DFT results

GGA-PBE run on SmThAs₂S₂ [No. 51] finished: ΔH_f = -1.61 eV/atom
r²SCAN+U+rVV10 run on Li₅V₂Mo₃O₁₀ [No. 2] finished: maximum on-site magnetic moment = 1.64 μ_B, energy of the lowest non-ferromagnetic order relative to the ferromagnetic state = -194 meV per magnetic atom
r²SCAN run on KCu₄S₄ [No. 139] finished: volume = 18.6 Å³/atom
BEEF-vdW run on Fe(OH)₂F [No. 5] finished: volumetric mass density = 3.17 g/cm3
HSE06 run on Bi₃O₃(OH)S [No. 36] finished: calculated energy gap = 1.76 eV
r²SCAN+U, with Eu²⁺ and U = 5 eV run on EuHf(BO₃)₂ [No. 148] finished: energy gap E_g including the 4f states at the r2SCAN+U level = 3.43 eV
r²SCAN+rVV10 run on CuMnTe₂ [No. 122] finished: ΔH_f = -0.26 eV/atom
r²SCAN run on RbMn₂PTe [No. 107] finished: calculated energy gap = 1.07 eV
r²SCAN+rVV10 run on Mn₂TiO₆ [No. 1] finished: maximum on-site magnetic moment = 2.43 μ_B, magnetization = 0.00 T, energy of the lowest non-ferromagnetic order relative to the ferromagnetic state = -23 meV per magnetic atom
r²SCAN+rVV10 run on CaAs [No. 189] finished: net magnetization = 0.00 μB per atom
r²SCAN+D3 run on ZrIrSb [No. 216] finished: calculated energy gap = 1.68 eV; vs measured: optical gap = 1.9 eV (diffuse reflectance)
r²SCAN run on Os2Ir4Be4Si5 [Fmmm] finished: net magnetization = 0.00 μB per atom
r²SCAN+D4 run on N2S5O6 [P1] finished: calculated energy gap = 2.05 eV
r²SCAN run on LuThPt2 [P21/m] finished: volume = 22.6 Å³/atom
GGA-PBEsol run on LiH₆AsO₆ [No. 143] finished: volumetric mass density = 3.07 g/cm3
r²SCAN run on CsNa₃SiO₄ [No. 2] finished: net magnetization = 0.00 μB per atom